Computed values

When rhombohedral InYCO (R-3m) is calculated with MACE-MPA-0 (machine-learned potential) (remark: without LO-TO splitting), the maximum zone-center phonon frequency (no LO-TO splitting) is 541 cm⁻¹.

We ran r2SCAN on Ag5Al (P4/mmm) (at 3 GPa) and found that its mean density of states in a window of roughly ±0.2 eV centred on E_F is 0.268 states/eV per atom.

We ran r2SCAN on orthorhombic GaRe₅ (Cmmm) and found that its mean density of states in a window of roughly ±0.2 eV centred on E_F is 0.892 states/eV per atom.

We ran PET-OMat-S (machine-learned potential) on tetragonal NiRu₂ (I4/mmm) and found that its bulk modulus B_0 is 245 GPa.

When monoclinic NbLaS₄ (P2/c) is calculated with PET-MAD-S 1.6 (machine-learned potential), the softest optical mode frequency at q = 0 (negative if unstable) is 66.74 cm⁻¹.

When rhombohedral GaIn₆P₄As₃ (R3m) is calculated with r2SCAN+D3(BJ)-ATM, the directional harmonic mean hole mass ⟨1/m_h*⟩⁻¹ is 0.120 m_0.

When cubic Mg₆GeO₈ (Fm-3m) (P = 3 GPa) is calculated with PBEsol, the softest optical mode frequency at q = 0 (negative if unstable) is 213.7 cm⁻¹, the directionally averaged lattice thermal conductivity κ_L at 300 K is 16.90 W/(m K) and the directionally averaged lattice thermal conductivity at 300 K without isotope scattering is 17.46 W/(m K).

When cubic InCuFeTi (F-43m) is calculated with OFR2 (remark: not the ground state), the cell volume per atom is 14.5 A^3/atom.

When monoclinic NbLaSe₄ (C2/c) is calculated with r2SCAN, the E_form is -1.39 eV/atom.

When tetragonal ZnCuY₂P₂O₂ (P-4m2) is calculated with BEEF-vdW, the E_form is -1.82 eV/atom.

We ran HSE06 on cubic RuScSr₂O₆ (Fm-3m) (lattice fixed to that of Ba₂ScRuO₆) and found that its calculated energy band gap is 1.94 eV.

We ran vdW-DF2 on monoclinic Ta₂CaO₆ (C2/m) and found that its calculated minimum vertical band gap is 4.116 eV.

When orthorhombic In₂AgIr (Pmmm) is calculated with PBEsol, the bulk modulus B_0 is 125 GPa.

When triclinic MgAgBO₃ (P-1) is calculated with r2SCAN, the cell volume per atom is 11.0 A^3/atom.

We ran r2SCAN on Au2CdSnTe4 (I-42m) and found that its mean density of states in a window of roughly ±0.2 eV centred on E_F is 0.065 states/eV per atom.

We ran TASK on Ga2AlP2As (I-4m2) and found that its calculated energy band gap is 2.33 eV.

When cubic Ni₄PdCo (F-43m) is calculated with HSE06, the mean density of states in a window of roughly ±0.2 eV centred on E_F is 0.443 states/eV per atom, the spin polarization near E_F is -41.31 % and the maximum site-projected spin moment is 2.136 μ_B.

We ran r2SCAN+D3(BJ) on monoclinic RhNaRb₂I₄Br₂ (C2/m) (remark: doubtful) and found that its directional harmonic mean hole mass ⟨1/m_h*⟩⁻¹ is 1.075 m_0.

We ran PET-OMAD-S (machine-learned potential) on monoclinic MgSbS₂Cl (C2/m) and found that its Debye temperature derived from elastic moduli is 296.8 K.

We ran HSE06 on orthorhombic AgRhWV (Pmmm) and found that its calculated energy band gap is 0.00 eV.

When ZrTiNi (P4/nmm) is calculated with HSE03, the softest optical mode frequency at q = 0 (negative if unstable) is 64.31 cm⁻¹.

We ran PBEsol on PtCu2Al (P4/mmm) and found that its E_form is -0.49 eV/atom.

When cubic AlNiPdHf (F-43m) is calculated with TPSS, the mean density of states in a window of roughly ±0.2 eV centred on E_F is 0.653 states/eV per atom and the mean Fermi velocity ⟨v_F⟩ is 4.140 10⁵ m/s.

In the lab, Bi2SeO5 (Aem2) shows a volume of 15.91 Å³/atom (293 K, diffraction). We ran SevenNet-l3i5+D3(BJ) (machine-learned potential) on α-Bi₂SeO₅ and found that its cell volume per atom is 16.0 A^3/atom.